Crystal	Symmetry	Case	Functional	Volume per atom [Å³/atom]	lab value
Re1 Sc1 V1	Imma	without spin polarization	DFT-r2SCAN	16.7	-
Cu2MgSnS4	I-42m	-	r2SCAN+rVV10	20.4	-
K1 N2 O6 Rb1	R3m	-	DFT-r2SCAN	16.3	-
Rb2 Sc1 Sm1 Te4	R-3m	-	DFT-PBEsol	35.0	-
Au4 Bi1 Pr1	F-43m	-	DFT-r2SCAN	21.8	-
Cs1 Hg1 Li1 S2	I-4m2	-	DFT-r2SCAN	26.0	-
ReTcCl8	P2	-	r2SCAN+rVV10	23.9	-
Cd1 O6 Pb1 Ti2	R-3	-	DFT-r2SCAN	14.1	-
Cs2SnF6	Fm-3m	-	DFT-PBE	23.2	-
Ru1 Sc8	P-62m	-	DFT-PBEsol	21.8	-
Ir4 Ni1	I4/m	-	DFT-r2SCAN	13.6	-
B2 P2 W3	Cmmm	without spin polarization	DFT-PBE	12.4	-
F6 Mn1 Na1 Rb2	I4/mmm	-	r2SCAN+U+rVV10	14.7	volume 15.15 Å³/atom (diffraction)
Ag1 Bi1 In3	P4/nmm	-	DFT-r2SCAN	27.1	-
O4 Rb1 Tl2 V1	Imm2	-	r2SCAN+rVV10	20.1	-
Ag1 S1 Tl1	P4/nmm	-	DFT-r2SCAN	24.0	-
O5 Pa1 Ta1	Pma2	-	DFT-r2SCAN	14.3	-
B1 Li3 S3	R3m	-	DFT-r2SCAN	17.8	B1 Li3 S3 (Pnma): volume 18.05 Å³/atom (293 K, diffraction)
Cd4 K1 Tl1	Cmcm	without spin polarization	DFT-r2SCAN	28.8	-
F12 K2 Pd3	P-1	-	DFT-r2SCAN	14.3	-
B2 Ba1 Cu1 O5	Pmmm	-	DFT-r2SCAN	13.2	B2 Ba1 Cu1 O5 (C2): volume 13.04 Å³/atom (diffraction)
La6 Mn4 O7 P4	R-3m	-	DFT-r2SCAN	18.2	-
Cs5Ni4O9	Immm	-	DFT-r2SCAN	22.7	-
orthorhombic CaCl$_2$	Pnnm	-	DFT-r2SCAN	28.1	volume 28.09 Å³/atom (diffraction)
Au1 Cu1 O4 Tl1	C2/c	-	DFT-r2SCAN	12.0	-
Fe1 H1 Ni2 O4	Pm	-	r2SCAN+U	9.2	-
Cl4 Cr1 K2	C2/m	-	r2SCAN+rVV10	31.4	-
MoN	P63/mmc	-	DFT-r2SCAN	10.1	MoN (P63mc): volume 10.01 Å³/atom (diffraction)
Cs1 I3 Sr1	Cmcm	-	rev-vdW-DF2	46.5	-
Ge3 Ir1 Sr1	I4mm	-	DFT-r2SCAN	20.3	-
Cr1 F6 Sc1	R-3	-	r2SCAN+U	13.4	-
B1 C3 N3 Sr2	P2$_1$/m	-	DFT-r2SCAN	16.4	-